Simulation summary

When triclinic C<sub>26</sub>H<sub>26</sub>Br<sub>2</sub>N<sub>2</sub>O<sub>3</sub> [P-1] is calculated with HISS+SOC (remark: doubtful), the hole mass (harmonic mean over directions) is 2.079 m_e.
When monoclinic O<sub>2</sub>SrTa [C2/m] (in the CaTaO<sub>2</sub> lattice) is calculated with OFR2, the density of states within about 0.2 eV of the Fermi level is 0.369 states/eV per atom.
When triclinic GePd<sub>4</sub> [P-1] is calculated with DFT-PBEsol, the density of states within about 0.2 eV of the Fermi level is 0.516 states/eV per atom.
When hexagonal AgAuCs<sub>6</sub>S<sub>2</sub> [P-6m2] is calculated with WC (remark: doubtful: it includes the strain energy of another functional's geometry), the formation energy is -0.51 eV per atom.
When Lu6TaO12 [R-3] is calculated with PET-OMat-S (machine-learned potential), the volume is 12.8 Å³ per atom.
When SnSbAs2 [R3m] is calculated with r²SCAN+rVV10, the elastic constant C44 is -10.07 GPa.
When VCoGe [P63mc] is calculated with DFT-r2SCAN, the volume is 13.0 Å³ per atom.
When hexagonal elemental nitrogen [P6<sub>3</sub>/mmc] (under 1.5 GPa pressure) is calculated with DD-PBE0, the onset of strong absorption (10 per μm) is 14.01 eV, the reflectance at 589 nm is 2.054 %, the refractive index at 589 nm is 1.335, the extinction coefficient at 589 nm is 0.000, the refractive index at 193 nm is 1.367 and the extinction coefficient at 193 nm is 0.000. In experiments on N2 (solid) at ambient pressure, the refractive index is 1.22 (at 488 nm, 60 K).
When hexagonal GaGdHg [P6<sub>3</sub>/mmc] is calculated with SevenNet-l3i5 (machine-learned potential), the shear modulus (Hill average) is 26.43 GPa, the Young's modulus (Hill average) is 69.96 GPa, the elastic constant C11 is 124.0 GPa, the elastic constant C12 is 74.91 GPa, the elastic constant C13 is 40.54 GPa and the elastic constant C33 is 73.26 GPa.
When trigonal Bi<sub>2</sub>O<sub>6</sub>Sr [P-31m] is calculated with DFT-HSE06, the lattice constant a is 5.551 Å, the lattice constant c is 5.395 Å, the density is 6.939 g/cm³, the mean distance to the nearest neighbour is 2.152 Å, the shortest distance from Sr to its first shell of neighbours is 2.575 Å and the longest distance from Sr to its first shell of neighbours is 2.575 Å. Experiment gives it a = 5.541, c = 5.34 Å (diffraction).
When orthorhombic AlNO<sub>2</sub>Zn<sub>2</sub> [Cmc2<sub>1</sub>] is calculated with DFT-HSE06, the formation energy is -1.61 eV per atom.
We ran DFT-r2SCAN on PdAu3In6 [P3m1] and found that its density of states within about 0.2 eV of the Fermi level is 0.365 states/eV per atom.
We ran DFT-PBEsol on tetragonal FeGeSc [I4/mmm] (moments aligned ferromagnetically) and found that its formation energy is -0.64 eV per atom.
We ran optB88-vdW on triclinic C<sub>8</sub>H<sub>6</sub>IN [P-1] and found that its hole mass (harmonic mean over directions) is 1.856 m_e.
When cubic CoMn [Pm-3m] is calculated with RPA@PBEsol (remark: doubtful: it includes the strain energy of another functional's geometry), the formation energy is -0.03 eV per atom.
We ran DFT-r2SCAN on BaCeGe2 [Cmcm] and found that its density of states within about 0.2 eV of the Fermi level is 1.165 states/eV per atom, its spin polarisation near the Fermi level is 69.61 % and its largest spin moment on one atom is 1.085 μB.
When orthorhombic ClHoS [Pmmn] (under 8 GPa pressure) is calculated with rev-vdW-DF2, the volume is 22.0 Å³ per atom.
We ran DFT (LDA) on cubic titanium disulphide ((110) biaxial strain, ε = +2%) and found that its energy relative to the unstrained cell is 5.466 meV/atom and its mean in-plane stress, positive in tension is 2.373 GPa.
When orthorhombic InPRu<sub>2</sub> [Cmcm] is calculated with MACE-MPA-0 (machine-learned potential) (remark: doubtful: it relaxed to a cell whose proportions differ from the given one's by over 8%), the bulk modulus is 134 GPa.
We ran SCAN+rVV10 on CBr4 [I-42m] (at 2 GPa) and found that its mean electron effective mass is 0.94 electron masses.
When rhombohedral Ge<sub>3</sub>Se<sub>2</sub>SnTe<sub>2</sub> [R3m] (-0.75% [1-100] uniaxial strain) is calculated with r²SCAN+rVV10, the lattice constant a is 4.101 Å, the lattice constant c is 42.83 Å, the density is 5.958 g/cm³, the mean distance to the nearest neighbour is 2.765 Å, the shortest distance from Ge to its first shell of neighbours is 2.670 Å and the longest distance from Ge to its first shell of neighbours is 3.201 Å.
When trigonal Pt<sub>2</sub>S<sub>8</sub>VZr [P3m1] (under 1.5 GPa pressure) is calculated with r²SCAN+D3(BJ), the volume is 18.6 Å³ per atom.
When tetragonal Ba<sub>2</sub>GaO<sub>4</sub> [I4/mmm] is calculated with DFT-r2SCAN, the volume is 15.3 Å³ per atom.
We ran PBEsol+D3 on B2Al2P3Sb [Cm] and found that its volume is 17.2 Å³ per atom.
We ran PET-OMat-S (machine-learned potential) on W2RuNi [P4/mmm] and found that its elastic constant C44 is 163.4 GPa and its Poisson's ratio (Hill average) is 0.309.
When orthorhombic Ag<sub>5</sub>Cr [Cmmm] is calculated with DFT-PBEsol, the net magnetic moment is 0.72 μB per atom.
When tetragonal BaO<sub>6</sub>PbSn<sub>2</sub> [P4/mmm] is calculated with DFT-PBEsol, the formation energy is -1.87 eV per atom.
We ran DFT-HSE06 on orthorhombic Hg<sub>2</sub>PbSSe<sub>2</sub> [Cmc2<sub>1</sub>] (remark: doubtful) and found that its mean electron effective mass is 0.86 electron masses.
When demicheleite-(Br) (BiSBr) [Pnma] is calculated with r²SCAN+D4 (remark: doubtful), the hole mass (harmonic mean over directions) is 0.967 m_e.
When Zr4Ti4CuAg3 [Cm] (+3% biaxial strain in the (010) plane) is calculated with DFT-r2SCAN, the volume is 19.2 Å³ per atom.
We ran DFT-r2SCAN on Sr2PI [R-3m] (on the lattice of Sr2AsI) and found that its elastic constant C33 is 41.94 GPa, its elastic constant C44 is 15.58 GPa, its Poisson's ratio (Hill average) is 0.221, its longitudinal speed of sound in a polycrystal is 3.630 km/s, its transverse speed of sound in a polycrystal is 2.173 km/s and its elastic Debye temperature is 216.4 K.
We ran DFT-HSE06 on tetragonal BaSb<sub>2</sub>Zn [P4/nmm] and found that its density of states within about 0.2 eV of the Fermi level is 0.093 states/eV per atom.